Calculated properties

Calculations on MgNiTi2O6 (space group R3) (at 2.5 GPa) with PET-OMat-S (machine-learned potential) yield a cell volume per atom of 10.3 A^3/atom. Calculations on Zr$_3$GeO$_8$ (space group Cm) with DFT (PBEsol) yield an E$_{form}$ of -3.02 eV per atom. With DFT (PBEsol), we obtain for ScInGa$_2$O$_6$ (space group P3m1) (at 4 GPa) a lowest ω$_{opt}$(Γ) (< 0 if imaginary) of 79.59 cm^-1, a relative permittivity ε$_r$ (electronic contribution, averaged over directions) of 4.589, a mean long-wavelength refractive index of 2.142 and a birefringence Δn (n$_e$ − n$_o$) of -0.031. With PBE+D3(BJ), we obtain for W$_4$Se$_7$Te (space group P3m1) (-2.4% (0001) biaxial strain) a lowest ω$_{opt}$(Γ) (< 0 if imaginary) of 18.71 cm^-1. With DFT (PBE), we obtain for fcc Au a second-order elastic constant C$_{44}$ of 35.07 GPa, a VRH Poisson's ratio of 0.425, a longitudinal sound velocity v$_l$ (polycrystalline) of 2.970 km s⁻¹, a shear sound speed (polycrystalline) of 1.074 km s⁻¹ and a Debye temperature derived from elastic moduli of 137.8 K. Measurements on Au (Fm-3m) find a C44 of 42 GPa (fcc, 298 K), a Poisson's ratio of 0.44 (annealed), a longitudinal speed of sound of 3240 m/s (293 K, hard-drawn), a transverse speed of sound of 1.2 km/s (approximate) and a Debye temperature of 165 K (fcc). Calculations on Sc$_2$ZrAs$_2$S$_2$ (space group Pmmm) with DFT-LDA yield an E$_{form}$ of -1.52 eV per atom. With PET-OMat-S (machine-learned potential), we obtain for C15 ZrMo$_2$ (space group Fd-3m) a longitudinal sound velocity v$_l$ (polycrystalline) of 5.489 km s⁻¹, a shear sound speed (polycrystalline) of 2.550 km s⁻¹ and a Debye temperature derived from elastic moduli of 324.0 K. Experimentally, it has a longitudinal speed of sound of 5.733 km/s (polycrystal, 99.3% dense, ultrasonic) and a transverse speed of sound of 2762 m/s, or 2.762 km/s (C15 Laves, polycrystal, 0.7% porosity, sample contains 5% Mo, pulse-echo ultrasound). With SevenNet-l3i5 (machine-learned potential), we obtain for TaNbAsP (space group Cm) (-2.4% [010] uniaxial strain) a cell volume per atom of 16.9 A^3/atom. With SevenNet-l3i5 (machine-learned potential), we obtain for SbAs (space group R3m) ([11-20], [0001] shear strain component = +1.5%) a lowest ω$_{opt}$(Γ) (< 0 if imaginary) of 127.1 cm^-1. With rVV10, we obtain for MAX-phase Nb$_2$CGe (remark: doubtful: it includes the strain energy of another functional's geometry) an E$_{form}$ of -0.50 eV per atom. With DFT (PBE), we obtain for Zn$_4$S$_3$Te (space group Cm) (at 6 GPa) a maximum first-shell bond length around sulfur of 2.359 Å and a change in cell volume of -8.037 %. With PET-MAD-S 1.6 (machine-learned potential), we obtain for W4MoN5 (space group P-6m2) a lowest ω$_{opt}$(Γ) (< 0 if imaginary) of 49.32 cm^-1. Calculations on AlIn$_2$GaO$_6$ (space group R3) with DFT (PBE) yield a calculated minimum direct energy gap of 2.124 eV. Calculations on La$_2$MnNiO$_6$ (space group Fm-3m) with revPBE yield a total magnetic moment per atom of 0.50 μ_B/atom. When La2MnNiO6 (P21/c) is measured, the net moment is 0.495 μB/atom (roughly, at 5 K, from the saturation magnetisation, on a polycrystal). Calculations on Mg$_3$Al$_2$SnO$_8$ (space group Cm) with r2SCAN meta-GGA yield an average first-shell bond length around the Mg site of 2.034 Å. With rev-vdW-DF2, we obtain for SnSi$_3$ (space group Pm) a cell volume per atom of 23.7 A^3/atom.